Simulation summary

According to PET-OMat-S (machine-learned potential), 3C-carborundum [No. 216] has a volume of 10.5 Å3/atom. As measured, it has a volume of 10.35 Å³/atom (diffraction).
According to DFT (PBE), AlBP$_{2}$ [No. 156] has a volume of 16.1 Å3/atom.
At the PET-MAD-S 1.6 (machine-learned potential) level, rhombohedral elemental antimony shows a volume of 31.7 Å3/atom. Experiment gives Sb (R-3m) a volume of 29.99 Å³/atom (78 K, diffraction).
At the r2SCAN meta-GGA level, Ba2TiZrO6 [P4/mmm] shows a volume of 13.9 Å3/atom.
According to DFT (PBEsol), CaAl$_{2}$Si$_{2}$ [No. 164] has a volume of 20.6 Å3/atom. Measurements on it find a volume of 21.11 Å³/atom (diffraction).
At the PBE+D3(BJ) level, ordered TiCl$_{1.5}$IBr$_{0.5}$ [No. 6] shows a volume of 28.5 Å3/atom.
At the PET-MAD-S 1.6+D3(BJ) (machine-learned potential) level, YSc$_{2}$F$_{9}$ [No. 164] shows a volume of 17.6 Å3/atom.
According to PET-OMat-S (machine-learned potential), Mn$_{2}$ZnAl [No. 123] has a volume of 13.4 Å3/atom.
At the PBE+D3(BJ) level, diantimony tritelluride (Sb$_{2}$Te$_{3}$) [No. 166] shows a volume of 31.4 Å3/atom. When it is measured, the volume is 31.97 Å³/atom (302 K, diffraction).
At the r2SCAN meta-GGA level, La$_{2}$Sn [No. 194] shows a volume of 32.2 Å3/atom.
According to PBE+D3(BJ), ScGaS3 [P3m1] has a volume of 21.0 Å3/atom.
At the PET-OMAD-S (machine-learned potential) level, GeCSi4 [P-1] shows a volume of 16.6 Å3/atom.